Calculated properties

## Ta7Ni18Pd3 (P21/m), (001) surface, no spin
r2SCAN results
work function: 4.90 eV

## CaRhTeO6 (P312)
r2SCAN results
energy of formation: -1.61 eV per atom

## La₅NSe₄ (I4/m), (100) face
r2SCAN results
work function: 1.83 eV

## ilmenite TiSnO₃
r2SCAN+U+rVV10 results
net moment: 0.00 μB per atom

## B₂PoF₆ (P3₁)
r2SCAN+rVV10 results
volume: 17.4 Å³ per atom

## Pd₅Ge₂ (C2/c)
r2SCAN results
computed band gap: 0.00 eV

## Rb31BaLaTi7O32 (P1)
r2SCANh results
volume: 21.7 Å³ per atom

## Nb5Ge3 (I4/mcm)
PBEsol results
energy of formation: -0.55 eV per atom

## CsLiMg₆(BF₄)₁₄ (P3̄)
r2SCAN results
volume: 15.5 Å³ per atom

## RbGaPo₂ (C2/c)
r2SCAN results
shear modulus: 6 GPa
Young's modulus: 17 GPa

## Mg₂RuCl₆ (C2/m)
r2SCAN results
energy of formation: -1.63 eV per atom

## TaO2F (P3121)
HSE06 results
computed least direct gap: 4.86 eV
computed band gap with spin-orbit coupling: 4.59 eV
density: 6.43 g/cm³
energy above competing phases: -60 meV/atom
expt.: TaO2F (Pm-3m): optical gap 4.1 eV (powder, diffuse reflectance); TaO2F (perovskite-type with empty A site, Pm-3m): band gap 4.1 eV (powder, diffuse reflectance)

## Sr₂Pb₄(OH)₂S₅ (C2)
vdW-DF3-opt2 results
volume: 21.5 Å³ per atom

## KGaSe2 (C2/c), (10-1) surface
r2SCAN+rVV10 results
surface energy: 0.45 J/m²

## La₂Pd₃O₉ (I23)
r2SCAN results
energy of formation: -1.70 eV per atom

## Na₂In₂SiSe₆ (Cc), (111) face
r2SCAN+rVV10 results
surface energy: 0.43 J/m²

## Sr₃Ca₃CuNi₄O₁₅ (P1)
r2SCAN results
remark: the magnetic order is undecided
largest atomic moment: 0.80 μB
magnetisation: 0.04 T
lead of parallel spins over the best other order: 0.0 meV per magnetic atom

## BaPt (P6₃/mmc), (101̄0) face
r2SCAN+rVV10 results
surface energy: 0.74 J/m²

## RbNd₂PTe₂ (P3̄m1)
r2SCAN+rVV10 results
energy of formation: -1.67 eV per atom

## RuRhGe3 (P-4c2)
r2SCAN results
density: 9.02 g/cm³
energy above competing phases: 113 meV/atom
cohesive energy: 4.96 eV/atom
states at Fermi level: 0.62 per eV per atom

## TmAgSe₂ (Pnma)
r2SCAN results
volume: 24.8 Å³ per atom

## Re₇CN₂ (P3m1)
r2SCAN results
energy of formation: -0.08 eV per atom

## Cs₂SnO₃ (Cmcm), (311) face
r2SCAN results
surface energy: 0.40 J/m²

## CdSn3O7 (P-1)
the study of doping limits (r2SCAN, against HSE06's band edges) results
p-type doping limit above the valence-band top: 1.94 eV
n-type doping limit below the conduction-band bottom: -1.25 eV